Calculated properties

compound  space group  system  functional  remark  result  expt.
YRu3Si2  P6/mmm  +3% biaxial strain in the (10-10) plane  DFT-PBEsol  -  strain energy Es 28.38 meV per atom; average in-plane stress (σxx + σyy)/2 (tensile > 0) 9.425 GPa  -
LiInO2  I41/amd  +1.2% biaxial strain in the (100) plane  DFT (LDA)  -  calculated E_gap 1.83 eV  LiInO2 (I41/amd): optical gap 4.0 eV (from a Tauc plot, at an unstated temperature, by diffuse reflectance, on a powder)
calcium tantalum tin oxide Ca2TaSnO6  #123  -  SevenNet-l3i5 (machine-learned potential)  without LO-TO splitting  highest Γ-point phonon frequency 646 cm^-1  -
ZrSeTe  #160  lattice parameters set to MoSeTe values  LDA (VWN)  -  mean density of states in a window of roughly ±0.2 eV centred on EF 0.854 states/eV per atom; ⟨vF⟩ 3.210 10⁵ m/s  -
bismuth antimonide Bi5Sb3  #160  uniaxial strain ∥ [11-20]: +1.6%  PET-OMAD-S (machine-learned potential)  -  strain energy Es 1.194 meV per atom; uniaxial tensile stress (negative in compression) 0.752 GPa  -
tetragonal Mo5Si3  -  -  AM05  -  mean density of states in a window of roughly ±0.4 eV centred on EF 0.619 states/eV per atom  -
GaInPSb  #156  -  DFT-PBEsol  -  cell volume per atom 27.0 A^3/atom  -
ordered SnS0.5Se1.5  #156  -  PBE+D3(BJ)  -  cell volume per atom 24.8 A^3/atom  -
NaAg3Fe4F12  Pm  -  DFT-r2SCAN  -  calculated Eg sampled on the k-grid (possibly larger than the full-zone gap, set to 0 when less than 0.1 eV) 0.00 eV  -
Hf2InC MAX phase  P63/mmc  -  optB88-vdW  doubtful: it includes the strain energy of another functional's geometry  heat of formation -0.77 eV per atom  -
gallium niobium oxide GaNbO4  #119  -  MACE-MPA-0 (machine-learned potential)  -  elastic constant C44 41.50 GPa; isotropic Poisson ratio (VRH) 0.371; longitudinal wave velocity of the polycrystalline aggregate 6.786 km s⁻¹; transverse sound velocity vt of the polycrystalline aggregate 3.074 km s⁻¹; Debye temperature from elastic constants 442.2 K  -
ordered W0.8Mo0.2N  #187  -  optB88-vdW  -  mean density of states in a window of roughly ±0.2 eV centred on EF 0.544 states/eV per atom  -
barium zirconium ruthenium oxide Ba2ZrRuO6  #12  -  MACE-MPA-0 (machine-learned potential)  -  incompressibility 129 GPa  -
strontium hafnium ruthenium oxide Sr2HfRuO6  #87  (100) plane strained biaxially by +1%  MACE-MPA-0 (machine-learned potential)  -  strain energy Es 2.148 meV per atom; average in-plane stress (σxx + σyy)/2 (tensile > 0) 2.575 GPa  -
KYSn2O6  Amm2  at 7.5 GPa  DFT-PBEsol  -  calculated minimum vertical band gap 2.873 eV  -
Ta2O5  Pbam  -  DFT (LDA)  -  cell volume per atom 16.6 A^3/atom  Ta2O5 (Pmmm): volume 12.73 Å³/atom (diffraction)
L12 Zn3Ti  -  -  DFT-PBE  -  mean density of states in a window of roughly ±0.2 eV centred on EF 0.803 states/eV per atom; ⟨vF⟩ 3.567 10⁵ m/s  -
β-Sn3N4  -  -  DFT (LDA)  doubtful: it includes the strain energy of another functional's geometry  heat of formation 0.05 eV per atom  -
tantalum molybdenum sulfide TaMoS4  #187  -  PBE+D3(BJ)  -  lowest optical-branch frequency at the BZ center (negative for an imaginary mode) 27.23 cm^-1  -
zinc palladium oxide ZnPdO2  #53  -  DFT-PBE  -  mass per unit volume 6.728 g/cc; average nearest-neighbor distance 2.034 Å; cell length a 5.374 Å; b 4.292 Å; c-axis length 4.362 Å; average distance from the Zn site to its 4 nearest neighbors 2.041 Å  -
molybdenum niobium nitride Mo2NbN3  #164  -  rSCAN  -  mean density of states in a window of roughly ±0.2 eV centred on EF 0.569 states/eV per atom  -
Ge2SnSe2Te  #44  +1.5% [001]/[100] shear strain  rev-vdW-DF2  -  strain energy Es 0.576 meV per atom; tangential stress 0.485 GPa  -
ZrTi3Si3Ge  Pm  -  DFT-PBE  -  mean density of states in a window of roughly ±0.2 eV centred on EF 0.380 states/eV per atom  -
Zn5S3SeTe  #160  -  DFT (LDA)  doubtful: the gap is so narrow that the bands may be inverted  hole effective mass (harmonic mean over directions) 0.248 m₀  -